Simulation summary

epsilon-Ag3Sn (space group Pmmn), (100) surface / r²SCAN / work function: 4.5 eV
double perovskite barium manganese tungstate / r²SCAN / bulk elastic modulus: 135 GPa
VSb₄O₁₂ (space group No. 1) / r2SCAN+U / E_f: -1.6 eV atom⁻¹
Zr₂FeCo₃ (space group No. 166) / r²SCAN / net spin moment: 0.9 μB per atom
Co3CdN (space group Pm-3m), (211) surface / r²SCAN / γ_surf: 1.7 J/m^2
TlLaSe₂ (space group No. 166) / r2SCAN+rVV10 / volume: 32 A^3/atom
Sr₂TeF₂ (space group No. 139) / derived from G0W0@HSE06 / one-shot GW bandgap correction ΔEg on top of HSE06: 1.10 eV
CsCoF₆ (space group No. 166) / HSE06 / theoretical band gap: 3.1 eV
monoclinic Cu₂SiS₃ (space group No. 9) / HSE06 / theoretical band gap: 2.5 eV; vs experimental value: band gap 2.56 eV (powder)
cadmium diphosphide (space group No. 98) / r2SCAN+rVV10 / mass per unit volume: 4.38 g/cm³ / cohesion energy: 2.97 eV atom⁻¹; vs experimental value: CdP2 (tetragonal): density 4.19 g/cm³
NiMnF₆ (space group No. 148) / HSE06 / net spin moment: 0.6 μB per atom; vs experimental value: saturation moment per atom 0.569 μB (LiSbF6 type, 4.2 K, magnetization vs 1/H)
SrReO₄ (space group No. 14) / r²SCAN / E_f: -2.3 eV atom⁻¹
β-gallium oxyhydroxide (space group No. 31) / r²SCAN / shear modulus: 101 GPa / tensile modulus: 249 GPa
BaMnSnS₄ (space group No. 43) / HSE06 / theoretical band gap: 3.2 eV; vs experimental value: band gap 1.9 eV (orthorhombic)
Mg₂Ru₂O₇ (100) (space group No. 98) / r²SCAN / γ_surf: 1.3 J/m^2
ScAsO₃ (space group No. 160) / r²SCAN / bulk elastic modulus: 93 GPa
RbInTe (space group Cmcm) / a learned potential, harmonic, on a structure that the potential relaxed and DFT didn't / lowest zone-center optical phonon frequency (MLIP, imaginary shown as negative): 41 cm^-1 / highest Γ-point phonon frequency without LO-TO splitting (machine-learning potential): 177 cm^-1 / lowest phonon frequency at cell-doubling wavevectors from a machine-learning potential (negative if imaginary): 12 cm^-1 / frequency of the most unstable phonon mode with a machine-learned interatomic potential (negative, or 0 if all modes are stable): 0 cm^-1 / maximum phonon frequency (machine-learning potential): 177 cm^-1 / first moment of the normalised phonon DOS from a machine-learned potential: 88 cm^-1
MgTiRh (space group P4/nmm) / r²SCAN / mass per unit volume: 5.97 g/cm³ / E_hull (compound itself excluded from the hull): -6 meV per atom / cohesion energy: 4.55 eV atom⁻¹ / DOS at the Fermi level: 0.50 per eV per atom
CaAu2Cd5 (space group Immm) / r²SCAN / mass per unit volume: 9.25 g/cm³ / E_hull (compound itself excluded from the hull): 9 meV per atom / cohesion energy: 2.13 eV atom⁻¹ / DOS at the Fermi level: 0.38 per eV per atom
CaCo₂H₆ (space group No. 51) / r²SCAN / E_f: -0.2 eV atom⁻¹
SrCaMnO₄ (space group No. 107) / r²SCAN / mass per unit volume: 4.83 g/cm³ / E_hull (compound itself excluded from the hull): 18 meV per atom / cohesion energy: 5.42 eV atom⁻¹
yttrium scandate (100) (space group No. 62) / r²SCAN / γ_surf: 1.5 J/m^2
MoGe (space group P213) / r²SCAN / bulk elastic modulus: 201 GPa
MnFeGaO4 (space group Imma) / HSE06 / net spin moment: 0.0 μB per atom; vs experimental value: MnFeGaO4 (spinel, Fd-3m): saturation moment per atom 0.0786 μB (slowly cooled)